Calculated properties

When Sr2HfZrO6 (space group Fm-3m) is calculated with MACE-MPA-0 (machine-learned potential), the minimum optical phonon frequency ω_min at the Γ point (imaginary modes negative) is -171.4 cm^-1.

When Ag2GeLi (space group No. 225) is calculated with PW91, the atomic volume is 16.7 Å^3/atom. Measurements on it find a volume of 15.82 Å³/atom (diffraction).